Within r²SCAN-L, Ca4RhAl3 (Pmm2) is found to have a N(E) within ~0.2 eV of E_F of 0.620 states/eV per atom. Pd5S (C2/m) was studied in WC, where its N(E) within ~0.2 eV of E_F equals 0.824 states/eV per atom. Within v2-sregTM, HfZrIr2Co2In2 (P-4m2) (under biaxial strain of -2.4% in the (001) plane, other dimensions fixed) is found to have a N(E) within ~0.2 eV of E_F of 0.301 states/eV per atom, a near-E_F spin polarization of 91.30 % and a maximum local spin moment of 1.115 μB. Within HISS, Co (Fm-3m) is found to have a N(E) within ~0.2 eV of E_F of 0.426 states/eV per atom, a near-E_F spin polarization of -57.99 % and a maximum local spin moment of 1.945 μB. Experiment gives Co (cubic close-packed (fcc), nanocrystalline, Fm-3m) an ordered moment of 1.8 μB (film, 21.6 nm, for Co, 300 K, SQUID magnetometry). ScCr2Si2 (I4/mmm) (in the SmCr2Si2 lattice) was studied in TASK, where its N(E) within ~0.2 eV of E_F equals 0.405 states/eV per atom and its maximum local spin moment equals 3.356 μB. Within r²SCAN, CaPdP (P63/mmc) (+2% biaxial strain in the (10-10) plane, other dimensions held) is found to have a N(E) within ~0.2 eV of E_F of 0.573 states/eV per atom, an energy difference ΔE with respect to the unstrained lattice of 8.836 meV/atom and an average of the two in-plane principal stresses (tension taken as positive) of 3.487 GPa. Ag7Pb3 (C2/m) was studied in r²SCAN+SOC, where its N(E) within ~0.2 eV of E_F equals 0.306 states/eV per atom. Pt4Se (P-421c) was studied in LAK (remark: doubtful: the average over energy may be far from the value at the Fermi level itself, and can even change the other way), where its N(E) within ~0.2 eV of E_F equals 0.484 states/eV per atom. Mo2RhS2Se4 (P3m1) was studied in rVV10+SOC, where its N(E) within ~0.2 eV of E_F equals 0.309 states/eV per atom. Within r²SCAN, SnZn3Se3Te (R3m) is found to have a N(E) within ~0.2 eV of E_F of 0.163 states/eV per atom. Within r²SCAN, CrV3P4 (Pm) (+2% biaxial strain in the (001) plane, other dimensions held) is found to have a N(E) within ~0.2 eV of E_F of 0.536 states/eV per atom and an average of the two in-plane principal stresses (tension taken as positive) of 6.270 GPa. Within rSCAN, A15 Nb3Si (Pm-3n) (-2.4% biaxial strain in the (111) plane) is found to have a N(E) within ~0.2 eV of E_F of 1.163 states/eV per atom. Y2Pt3PdAl2 (P3m1) (uniaxial [0001] strain of -0.5%) was studied in HSE06, where its N(E) within ~0.2 eV of E_F equals 0.448 states/eV per atom. Pd7Cd (Fm-3m) (biaxial ε_∥ = -2.4%, (110) plane) was studied in r²SCAN, where its N(E) within ~0.2 eV of E_F equals 1.259 states/eV per atom, its energy difference ΔE with respect to the unstrained lattice equals 12.69 meV/atom and its average of the two in-plane principal stresses (tension taken as positive) equals -5.453 GPa. WAu4 (I4/mmm) was studied in AM05 (remark: doubtful), where its N(E) within ~0.2 eV of E_F equals 0.472 states/eV per atom. PuAl3 (Pm-3m) was studied in PBEsol+SOC (remark: not the ground state), where its N(E) within ~0.2 eV of E_F equals 1.640 states/eV per atom, its maximum local spin moment equals 4.458 μB and its largest absolute orbital contribution to an atom's magnetic moment equals 2.385 μB. Within r²SCAN, B2 TiRu (Pm-3m) is found to have a N(E) within ~0.2 eV of E_F of 0.222 states/eV per atom and a Fermi-surface average of v_F of 7.463 10⁵ m/s. Within vdW-DF3-opt2, SrRuO3 (P6_3mc) (at a pressure of 5 GPa) is found to have a N(E) within ~0.2 eV of E_F of 0.676 states/eV per atom. CsFe2Sb2 (I4/mmm) was studied in optB88-vdW, where its N(E) within ~0.2 eV of E_F equals 0.556 states/eV per atom, its near-E_F spin polarization equals 32.34 % and its maximum local spin moment equals 1.922 μB. HfMoNb (P3m1) was studied in r²SCAN, where its N(E) within ~0.2 eV of E_F equals 0.926 states/eV per atom, its Fermi-surface average of v_F equals 4.083 10⁵ m/s, its Hill-averaged shear modulus G_H equals 45.40 GPa, its VRH Young's modulus equals 125.1 GPa, its total-energy difference E − E_P4/nmm equals 24.17 meV/atom and its VRH Poisson's ratio equals 0.377. Within r²SCAN, AlRu7 (Fm-3m) is found to have a N(E) within ~0.2 eV of E_F of 1.122 states/eV per atom. Within PBEsol, anti-rutile Ti2N ([110], [001] shear strain component = +4.5%) is found to have a N(E) within ~0.2 eV of E_F of 0.481 states/eV per atom, an energy difference ΔE with respect to the unstrained lattice of 11.38 meV/atom and a shearing stress of 6.686 GPa. MnCo3Al2 (P4/mmm) was studied in LDA, where its N(E) within ~0.2 eV of E_F equals 0.585 states/eV per atom, its near-E_F spin polarization equals 75.53 %, its maximum local spin moment equals 2.421 μB, its magnetocrystalline anisotropy energy (positive for an easy axis) equals 0.002 meV/atom, its volumetric magnetocrystalline anisotropy K_mc (positive for easy axis, negative for easy plane) equals 0.036 MJ/m³ and its orbital moment m_orb of the most strongly magnetic element equals 0.027 μB. Within HSE06, NbNiMo4 (Cmmm) is found to have a N(E) within ~0.2 eV of E_F of 0.707 states/eV per atom, a Hill-averaged shear modulus G_H of 74.53 GPa, a VRH Young's modulus of 202.6 GPa, a VRH Poisson's ratio of 0.359, a longitudinal sound speed in the polycrystalline material of 5.877 km/s and a transverse elastic wave velocity in the polycrystal of 2.757 km/s. WNi3 (P63/mmc) was studied in WC, where its N(E) within ~0.2 eV of E_F equals 0.957 states/eV per atom. Within WC, TiMn2Mg (P4/mmm) (remark: doubtful) is found to have a N(E) within ~0.2 eV of E_F of 0.892 states/eV per atom, a Fermi-surface average of v_F of 2.625 10⁵ m/s, a near-E_F spin polarization of -49.85 % and a maximum local spin moment of 2.145 μB. MnCo2Sn (Fm-3m) (+1.5% biaxial strain in the (111) plane) was studied in HSEsol, where its N(E) within ~0.2 eV of E_F equals 0.578 states/eV per atom, its near-E_F spin polarization equals -51.44 % and its maximum local spin moment equals 3.815 μB. Experimentally, unstrained MnCo2Sn (L2_1, Fm-3m) has an ordered moment of 3.6 μB (for Mn). Pt5NiCu4 (P4/mmm) was studied in TASK, where its N(E) within ~0.2 eV of E_F equals 0.731 states/eV per atom, its near-E_F spin polarization equals -28.88 % and its maximum local spin moment equals 1.072 μB. Within TPSS, CuPtO3 (R-3) is found to have a N(E) within ~0.2 eV of E_F of 0.803 states/eV per atom. Within LDA, Ti2Zr2O (P4/mmm) (in the Hf2Zr2O lattice) is found to have a N(E) within ~0.2 eV of E_F of 1.039 states/eV per atom. Within r²SCAN, CsMg2Cu2As3 (Pmmm) (at a pressure of 1.5 GPa) is found to have a N(E) within ~0.2 eV of E_F of 0.449 states/eV per atom. Within BEEF-vdW, Ga4NAs3 (Pmm2) is found to have a N(E) within ~0.2 eV of E_F of 0.032 states/eV per atom.